## GePdPtSi in Cc
r²SCAN results
remark: doubtful: it includes the strain energy of another functional's geometry
relative energy E_rel (reference: Pm ordering): -11.91 meV atom⁻¹

## Cd3MnTe4 in Pmm2, +4.5% (001) biaxial strain, out-of-plane dimension fixed
PBEsol results
average electron effective mass: 0.09 m0

## bismuth-I, (0001) in-plane biaxial strain of -1.5%
LDA results
density of states within about 0.2 eV of the Fermi energy: 0.102 states/eV per atom
strain energy: 4.006 meV atom⁻¹
mean in-plane stress (negative in compression): -1.202 GPa

## BaSrTi2O6 in Fm-3m
PBEsol results
ΔEf: -3.2 eV per atom

## BaOSeSr in P4/mmm, at a pressure of 4 GPa
vdW-DF-C09 results
atomic volume: 25 Å^3/atom

## AgBiSeTe in R3m, (11-20) in-plane biaxial strain of -1.2%
revPBE+D3(BJ) results
atomic volume: 31 Å^3/atom

## wurtzite aluminum antimonide in P63mc
LDA results
elastic constant C33: 117.1 GPa
elastic constant C44: 23.69 GPa

## Co2Ge2IrNi in P-4m2, constrained to the IrPd2NiGe2 lattice
PBE results
magnetic moment: 0.5 Bohr magnetons per atom

## ordered Sn0.5Ge0.5O2 in P2/c, (100) in-plane biaxial strain of -3.6%
r²SCAN results
strain energy: 31.48 meV atom⁻¹
mean in-plane stress (negative in compression): -13.91 GPa

## Nb8CN7 in C2/m, -0.5% uniaxial strain along [100]
r²SCAN results
atomic volume: 11 Å^3/atom

## Rb2Te in P63/mmc, at 4.5 GPa
PBE results
hole effective mass (harmonic mean over directions): 0.386 m0

## sarcopside-type Ni3O8P2, under uniaxial strain of +3% in the [010] direction, other dimensions fixed
PBEsol results
remark: doubtful
average electron effective mass: 3.45 m0

## CoCu2In6Pd3 in P2/m
PBE results
ρ: 8.346 g cm⁻³
mean distance to the closest neighbouring atom: 2.701 Å
lattice parameter a: 5.402 Å
unit-cell edge length b: 9.065 Å
c: 5.541 Å
lattice angle β of the conventional cell: 118.9 °

## titania in P3221
GFN1-xTB (tight binding) results
atomic volume: 17 Å^3/atom
measured: TiO2 (P42/mnm): volume = 10.41 Å³/atom (diffraction)

## AlBN2 in P3m1
PBEsol results
remark: without LO-TO splitting
highest optical phonon frequency at Γ: 1020 1/cm

## GeO8SiSn2 in C2, -3% uniaxial strain parallel to [100]
RPBE results
atomic volume: 17 Å^3/atom

## ScAlBN3 in P3m1
LDA results
atomic volume: 10 Å^3/atom

## AlLuN3Sc in I4mm
PBE results
ρ: 6.988 g cm⁻³
mean distance to the closest neighbouring atom: 2.088 Å
lattice parameter a: 3.217 Å
c: 13.27 Å
average Lu-site bond length (6 nearest neighbors): 2.284 Å

## BIn5N6 in P31m
GFN1-xTB (tight binding) results
lowest Γ-point phonon frequency excluding acoustic modes (imaginary reported as negative): 80.75 1/cm

## BiN4Sc3 in C2/m
PET-OMAD-S (machine-learned potential) results
Voigt–Reuss–Hill shear modulus: 112.2 GPa
polycrystalline Young's modulus (Hill): 275.6 GPa
ν_VRH: 0.228
longitudinal acoustic velocity (polycrystalline average): 6.919 km/s
polycrystalline transverse sound velocity: 4.105 km/s
Debye temperature derived from elastic moduli: 583.7 K

## TaWC2 in P3m1, -3.6% uniaxial strain along [1-100]
PBEsol results
density of states within about 0.2 eV of the Fermi energy: 0.629 states/eV per atom
average vF: 3.188 10⁵ m/s

## HfO8Si2Zr in P422
PBE results
atomic volume: 10 Å^3/atom

## ordered Ge0.5Si0.5C in R3m
PBEsol results
remark: without LO-TO splitting
highest optical phonon frequency at Γ: 806 1/cm

## ordered HgS0.5Se0.5 in P3m1
PBEsol+D3(BJ) results
calculated band gap: 0.0 eV